{"formula": "wurtzite ZnS", "sg": "P63mc", "xc": "GGA-PBEsol", "compression modulus [GPa]": 79, "experiment": "bulk modulus 76 GPa (single crystal)"}
{"formula": "VSe2 (vanadium diselenide)", "sg": "No. 164", "xc": "PBE+D3(BJ)", "remark": "not the ground state; without LO-TO splitting", "maximum zone-center phonon frequency (no LO-TO splitting) [cm^-1]": 349}
{"formula": "LiAlTe2", "sg": "R3m", "xc": "GGA-PBEsol", "D_calc [g/cm^3]": 4.131, "mean NN distance [Å]": 2.582, "unit-cell parameter a [Å]": 4.327, "c-axis lattice parameter [Å]": 21.50, "mean Te-site bond distance (CN = 4) [Å]": 2.670}
{"formula": "ordered Hf0.125Ti0.875Si", "sg": "No. 47", "xc": "PET-MAD-S 1.6 (machine-learned potential)", "lowest ω_opt(Γ) (< 0 if imaginary) [cm^-1]": 12.61}